{"formula": "HfGeO4", "sg": "P-4m2, No. 115", "xc": "MACE-MPA-0 (machine-learned potential)", "V/N [A^3/atom]": 10.8, "observed": "HfGeO4 (I41/a): volume = 10.34 Å³/atom (diffraction)"}
{"formula": "LaAuAl3", "sg": "I4mm, No. 107", "xc": "AM05", "V/N [A^3/atom]": 20.5}
{"formula": "cubic SrHfO3", "sg": "Pm-3m, No. 221", "xc": "TPSS", "V/N [A^3/atom]": 14.1}
{"formula": "Pt3NiCu8", "sg": "Pmmm, No. 47", "case": "under uniaxial strain of +1.5% in the [100] direction", "xc": "MACE-MPA-0 (machine-learned potential)", "V/N [A^3/atom]": 12.9}
{"formula": "WMoSe3Te", "sg": "P3m1, No. 156", "case": "under uniaxial strain of -1.5% in the [1-100] direction", "xc": "PBE+D3(BJ)", "V/N [A^3/atom]": 20.6}
{"formula": "FePtNi6", "sg": "P4/mmm, No. 123", "case": "under uniaxial strain of +3% in the [110] direction", "xc": "EAM (force field)", "V/N [A^3/atom]": 11.3}
{"formula": "AuHgSn8", "sg": "C222, No. 21", "case": "under uniaxial strain of +0.8% in the [100] direction", "xc": "vdW-DF2", "V/N [A^3/atom]": 31.8}
{"formula": "Ta2Nb2CN3", "sg": "P4/mmm", "case": "at 2 GPa", "xc": "PBE", "V/N [A^3/atom]": 10.8}
{"formula": "TaNbN2", "sg": "Cm", "case": "-2% biaxial strain in the (010) plane", "xc": "PET-OMat-S (machine-learned potential)", "V/N [A^3/atom]": 13.0}
{"formula": "NaMo6Se8", "sg": "R-3", "case": "+1% biaxial strain in the (10-10) plane", "xc": "GFN1-xTB (tight binding)", "V/N [A^3/atom]": 20.4, "observed": "unstrained NaMo6Se8 (R-3): volume = 20.66 Å³/atom (300 K, diffraction)"}
{"formula": "Sn2SbTaO6", "sg": "Pmm2, No. 25", "xc": "SevenNet-0 (machine-learned potential)", "V/N [A^3/atom]": 16.5}
{"formula": "Rh3Te8", "sg": "R-3, No. 148", "case": "under uniaxial strain of -1.5% in the [1-100] direction", "xc": "PW91", "V/N [A^3/atom]": 25.2}
{"formula": "CsYSn2O6", "sg": "I-42m, No. 121", "xc": "PBEsol", "V/N [A^3/atom]": 13.5}
{"formula": "HfZr2NbO8", "sg": "Pmm2, No. 25", "case": "under uniaxial strain of +1.5% in the [100] direction", "xc": "PBEsol", "V/N [A^3/atom]": 10.9}
{"formula": "GaBP2", "sg": "R3m", "xc": "PBE", "V/N [A^3/atom]": 16.1}
{"formula": "Mn6AlGe", "sg": "P4/mmm, No. 123", "xc": "PET-OMat-S (machine-learned potential)", "remark": "not the ground state; doubtful: it relaxed to a cell whose proportions differ from the given one's by over 8%", "V/N [A^3/atom]": 12.2}
{"formula": "CuCo3", "sg": "R-3m, No. 166", "xc": "PBE", "V/N [A^3/atom]": 11.1}
{"formula": "γ-Ge3N4", "sg": "Fd-3m", "case": "+2% uniaxial strain along [110]", "xc": "PET-OMAD-S (machine-learned potential)", "V/N [A^3/atom]": 10.1}
{"formula": "SnTiO4", "sg": "I4_1/amd, No. 141", "xc": "PET-MAD-S 1.6 (machine-learned potential)", "V/N [A^3/atom]": 12.1}
{"formula": "SrCoOS", "sg": "Pmmm, No. 47", "xc": "PBE", "V/N [A^3/atom]": 18.4}
{"formula": "wurtzite CuCl", "sg": "P63mc", "xc": "PBE", "V/N [A^3/atom]": 19.9, "observed": "volume = 21.25 Å³/atom (diffraction)"}
{"formula": "BaSrHfTiO6", "sg": "F-43m, No. 216", "case": "P = 5 GPa", "xc": "optB88-vdW", "V/N [A^3/atom]": 13.1}
{"formula": "HfSnO4", "sg": "P2/c", "case": "-1.2% biaxial strain in the (010) plane", "xc": "SevenNet-l3i5 (machine-learned potential)", "V/N [A^3/atom]": 14.1}
{"formula": "Na2PtH4", "sg": "I4/mmm, No. 139", "xc": "MACE-MPA-0 (machine-learned potential)", "V/N [A^3/atom]": 13.5, "observed": "volume = 13.49 Å³/atom (diffraction)"}
{"formula": "D022 NbAl3", "sg": "I4/mmm, No. 139", "case": "ε_biax = +2.25% in the (001) plane", "xc": "MS2", "V/N [A^3/atom]": 16.4}
{"formula": "GaAlO3", "sg": "Cm, No. 8", "xc": "PBEsol", "V/N [A^3/atom]": 10.0}
{"formula": "ScAl5N6", "sg": "R3, No. 146", "xc": "PBE", "V/N [A^3/atom]": 11.2}
{"formula": "GaAl2P2As", "sg": "P3m1, No. 156", "xc": "PBE", "V/N [A^3/atom]": 21.8}
{"formula": "Hf4CP4", "sg": "I4/mmm, No. 139", "case": "ε_biax = -3.6% in the (001) plane", "xc": "PET-OMat-S (machine-learned potential)", "V/N [A^3/atom]": 22.9}
{"formula": "Ti3Al3C5", "sg": "P6_3/mmc, No. 194", "case": "ε_biax = +1% in the (0001) plane", "xc": "PET-OMat-S (machine-learned potential)", "V/N [A^3/atom]": 10.9}
{"formula": "Co3NiSi8", "sg": "Pm-3m", "case": "-3% biaxial strain in the (110) plane", "xc": "PET-OMAD-S (machine-learned potential)", "V/N [A^3/atom]": 12.1}
{"formula": "Mn2Ni4InSb", "sg": "R-3m", "case": "+0.5% biaxial strain in the (0001) plane", "xc": "PET-OMat-S (machine-learned potential)", "V/N [A^3/atom]": 13.9}